{"formula": "Ba2ZnWO6", "sg": "Fm-3m", "xc": "HSE06@PBE", "calculated max. energy gap near EF [eV]": 4.846, "calculated energy of the lowest unoccupied state relative to the highest occupied state [eV]": 4.846}
{"formula": "InGa3Se4", "sg": "P3m1", "xc": "PBE0", "calculated max. energy gap near EF [eV]": 2.126, "calculated energy of the lowest unoccupied state relative to the highest occupied state [eV]": 2.126}
{"formula": "low cristobalite (SiO2)", "measured": "SiO2 (quartz, P3121): band gap 9.0 eV (approximate)", "xc": "HSE06@PBE", "calculated max. energy gap near EF [eV]": 7.347, "calculated energy of the lowest unoccupied state relative to the highest occupied state [eV]": 7.347}
{"formula": "AlN", "case": "Pb_Al, +1% equibiaxial strain parallel to (0001), Pb doping level 6.25%", "measured": "undoped AlN (wurtzite, P63mc): band gap 6.28 eV (300 K)", "xc": "revPBE+D3(BJ)", "calculated max. energy gap near EF [eV]": 2.169, "calculated energy of the lowest unoccupied state relative to the highest occupied state [eV]": 0.086}
{"formula": "niningerite (MgS)", "case": "S_i^{0}, 32 atoms per supercell", "xc": "PBE+D3(BJ)", "calculated max. energy gap near EF [eV]": 2.507, "calculated energy of the lowest unoccupied state relative to the highest occupied state [eV]": 2.507}
{"formula": "K3LiGe4", "sg": "Pnma", "xc": "PBEsol", "calculated max. energy gap near EF [eV]": 1.128, "calculated energy of the lowest unoccupied state relative to the highest occupied state [eV]": 1.128}
{"formula": "B2AsSb", "sg": "R3m", "xc": "HSE06+D3(BJ)", "calculated max. energy gap near EF [eV]": 1.365, "calculated energy of the lowest unoccupied state relative to the highest occupied state [eV]": 1.365}
{"formula": "WMoSe3Te", "sg": "P3m1", "case": "neutral Te vacancy, 24-atom cell", "xc": "HSE06@PBE", "calculated max. energy gap near EF [eV]": 1.111, "calculated energy of the lowest unoccupied state relative to the highest occupied state [eV]": 1.111}
{"formula": "AlInO3", "sg": "R3c", "case": "Va_O^{0}, 40 atoms per supercell", "xc": "LDA", "calculated max. energy gap near EF [eV]": 1.721, "calculated energy of the lowest unoccupied state relative to the highest occupied state [eV]": 1.721}
{"formula": "GeSiO4", "sg": "Cmmm", "case": "O_i^{0}, 24 atoms per supercell", "xc": "HSE06@PBE", "calculated max. energy gap near EF [eV]": 4.625, "calculated energy of the lowest unoccupied state relative to the highest occupied state [eV]": 4.625}
{"formula": "Ga2AlN3", "sg": "P3m1", "case": "Sn_Ga (site 3 of 4), 1 out of 16", "measured": "Ga2AlN3 (alloy, P63mc): band gap 4.09 eV (film, photoluminescence peak)", "xc": "PBEsol", "calculated max. energy gap near EF [eV]": 2.290, "calculated energy of the lowest unoccupied state relative to the highest occupied state [eV]": 0.000}
{"formula": "LiZnP", "sg": "F-43m", "case": "neutral Li-on-Zn antisite, 24-atom cell", "measured": "undoped LiZnP (F-43m): band gap 2.12 eV (95 K)", "xc": "PBE", "calculated max. energy gap near EF [eV]": 1.345, "calculated energy of the lowest unoccupied state relative to the highest occupied state [eV]": 0.000}